{"formula": "platinum dialuminide", "sg": "I4/mmm", "case": "-3% (001) biaxial strain", "xc": "r2SCAN meta-GGA", "remark": "without LO-TO splitting", "maximum zone-center phonon frequency (no LO-TO splitting) [1/cm]": 437}
{"formula": "AuSbO2", "sg": "R-3m", "xc": "MACE-MPA-0 (machine-learned potential)", "remark": "without LO-TO splitting", "maximum zone-center phonon frequency (no LO-TO splitting) [1/cm]": 451}
{"formula": "AuCrTe2", "sg": "P-3m1", "xc": "MACE-MPA-0 (machine-learned potential)", "remark": "not the ground state; without LO-TO splitting", "maximum zone-center phonon frequency (no LO-TO splitting) [1/cm]": 165}
{"formula": "TiCu", "sg": "P4/nmm", "case": "-1.5% (001) biaxial strain", "xc": "PET-MAD-S 1.6 (machine-learned potential)", "remark": "without LO-TO splitting", "maximum zone-center phonon frequency (no LO-TO splitting) [1/cm]": 304}
{"formula": "h-scandium mononitride", "sg": "P6_3/mmc", "xc": "DFT (PBEsol)", "remark": "without LO-TO splitting", "maximum zone-center phonon frequency (no LO-TO splitting) [1/cm]": 502, "expt.": "ScN (Fm-3m): highest zone-centre phonon 340.7 cm⁻¹ (film, spectroscopic ellipsometry)"}
{"formula": "Ga2Al4PAs5", "sg": "Cm", "xc": "GFN1-xTB (tight binding)", "remark": "without LO-TO splitting", "maximum zone-center phonon frequency (no LO-TO splitting) [1/cm]": 399}
{"formula": "PdCd3", "sg": "Pm-3m", "case": "-3% strain applied along the [001] axis", "xc": "PET-OMAD-S (machine-learned potential)", "remark": "without LO-TO splitting", "maximum zone-center phonon frequency (no LO-TO splitting) [1/cm]": 169}
{"formula": "CuSnAl", "sg": "Fmmm", "xc": "DFT-LDA", "remark": "without LO-TO splitting", "maximum zone-center phonon frequency (no LO-TO splitting) [1/cm]": 220}
{"formula": "Ta2WCo9", "sg": "R3m", "xc": "PET-OMat-S (machine-learned potential)", "remark": "without LO-TO splitting", "maximum zone-center phonon frequency (no LO-TO splitting) [1/cm]": 287}
{"formula": "HgZn4S3Se2", "sg": "R3m", "xc": "PET-MAD-S 1.6+D3(BJ) (machine-learned potential)", "remark": "without LO-TO splitting", "maximum zone-center phonon frequency (no LO-TO splitting) [1/cm]": 336}
{"formula": "fluorite-type cobalt disilicide", "xc": "DFT (PBE)", "remark": "without LO-TO splitting", "maximum zone-center phonon frequency (no LO-TO splitting) [1/cm]": 332}
{"formula": "thallium bismuth diselenide", "sg": "R-3m", "xc": "r2SCAN meta-GGA", "remark": "without LO-TO splitting", "maximum zone-center phonon frequency (no LO-TO splitting) [1/cm]": 148}
{"formula": "CsIF2", "sg": "R-3m", "xc": "SevenNet-0 (machine-learned potential)", "remark": "without LO-TO splitting", "maximum zone-center phonon frequency (no LO-TO splitting) [1/cm]": 349}
{"formula": "ordered Mg0.6Zn0.4S", "sg": "I4/mmm", "xc": "DFT (PBEsol)", "remark": "without LO-TO splitting", "maximum zone-center phonon frequency (no LO-TO splitting) [1/cm]": 327}
{"formula": "1T-vanadium(IV) sulfide", "case": "using the PtS2 cell parameters", "xc": "PBE+D3(BJ)", "remark": "without LO-TO splitting", "maximum zone-center phonon frequency (no LO-TO splitting) [1/cm]": 322, "expt.": "unstrained VS2 (P-3m1): highest zone-centre phonon 390 cm⁻¹ (powder, 5 K, far-infrared absorption in a CsI pellet)"}
{"formula": "SiGe", "sg": "Pmm2", "xc": "PET-MAD-S 1.6 (machine-learned potential)", "remark": "without LO-TO splitting", "maximum zone-center phonon frequency (no LO-TO splitting) [1/cm]": 473, "expt.": "Si0.5Ge0.5 (diamond-type random alloy, Fd-3m): highest zone-centre phonon 490 cm⁻¹ (film, 300 K, Raman scattering)"}
{"formula": "Ga5NAs4", "sg": "R3m", "xc": "PET-OMat-S (machine-learned potential)", "remark": "without LO-TO splitting", "maximum zone-center phonon frequency (no LO-TO splitting) [1/cm]": 547}
{"formula": "dicobalt phosphide", "sg": "Fm-3m", "case": "+2.25% (001) biaxial strain", "xc": "PET-OMat-S (machine-learned potential)", "remark": "without LO-TO splitting", "maximum zone-center phonon frequency (no LO-TO splitting) [1/cm]": 372}
{"formula": "wurtzite gallium(III) nitride", "xc": "GFN1-xTB (tight binding)", "remark": "without LO-TO splitting", "maximum zone-center phonon frequency (no LO-TO splitting) [1/cm]": 462, "expt.": "highest zone-centre phonon 692 cm⁻¹ (300 K, inelastic x-ray scattering)"}
{"formula": "SnSi5", "sg": "P3m1", "case": "+3.6% shear strain between [0001] and [11-20]", "xc": "PET-MAD-S 1.6 (machine-learned potential)", "remark": "without LO-TO splitting", "maximum zone-center phonon frequency (no LO-TO splitting) [1/cm]": 493}
{"formula": "cubic CsPbBr3", "sg": "Pm-3m", "case": "+1.8% shear strain between [001] and [110]", "xc": "CHGNet 0.3.0 (machine-learned potential)", "remark": "without LO-TO splitting", "maximum zone-center phonon frequency (no LO-TO splitting) [1/cm]": 96}
{"formula": "PbSc2NbO6", "sg": "R32", "xc": "SevenNet-l3i5 (machine-learned potential)", "remark": "without LO-TO splitting", "maximum zone-center phonon frequency (no LO-TO splitting) [1/cm]": 655}
{"formula": "NbCu", "sg": "P-6m2", "xc": "PET-OMat-S (machine-learned potential)", "remark": "without LO-TO splitting", "maximum zone-center phonon frequency (no LO-TO splitting) [1/cm]": 223}
{"formula": "Ba2HgZnO4", "sg": "P4/mmm", "case": "-2% (001) biaxial strain", "xc": "MACE-MPA-0 (machine-learned potential)", "remark": "without LO-TO splitting", "maximum zone-center phonon frequency (no LO-TO splitting) [1/cm]": 589}